DFT results

Crystal & Space group & Case & Theory & Remark & Result & measured \\
\hline
Ti4TaSc & #216 & - & DFT (PBE) & - & density of states within about 0.2 eV of the Fermi level 1.651 states/eV per atom; spin polarisation near the Fermi level 0.54 %; largest spin moment on one atom 0.676 μB & - \\
lead hafnate (PbHfO3) & #62 & - & DFT (PBEsol) & - & energy relative to the Pm-3m structure -32.96 meV/atom & - \\
wurtzite mercury telluride & #186 & +1.5% biaxial strain in the (11-20) plane & PET-MAD-S 1.6+D3(BJ) (machine-learned potential) & - & volume 35 Å³ per atom & unstrained HgTe (F-43m): volume 33.70 Å³/atom (diffraction) \\
Ni11Ge2Te4 & P4mm & - & DFT (LDA) & - & density of states within about 0.4 eV of the Fermi level 0.740 states/eV per atom & - \\
TiNb2N3 & P-3m1 & - & PW91 & - & energy of formation -1.3 eV per atom & - \\
TiZr5N6 & #47 & - & DFT (r2SCAN) & - & density of states within about 0.4 eV of the Fermi level 0.337 states/eV per atom & - \\
Hf2BaCaO6 & #38 & - & GW (G0W0 from PBE) & - & theoretical band gap 5.4 eV & - \\
CuPt-ordered Ga2PAs & R3m & +1% biaxial strain in the (0001) plane & GFN1-xTB (tight binding) & - & energy relative to the unstrained cell 1.853 meV/atom; mean in-plane stress, positive in tension 1.277 GPa & - \\
BaPd2As2 & C2/m & - & DFT (PBE) & - & energy of formation -0.7 eV per atom & - \\
W4S5Se3 & #6 & - & DFT (LDA) & doubtful & mean electron mass 0.50 electron masses & - \\
MnHg2VF10 & P21/c & - & PBE+U & - & net moment 0.4 μB per atom & - \\
Ni3CoSi8 & #12 & +1.5% biaxial strain in the (010) plane & MACE-MPA-0 (machine-learned potential) & - & energy relative to the unstrained cell 4.632 meV/atom; mean in-plane stress, positive in tension 3.582 GPa & - \\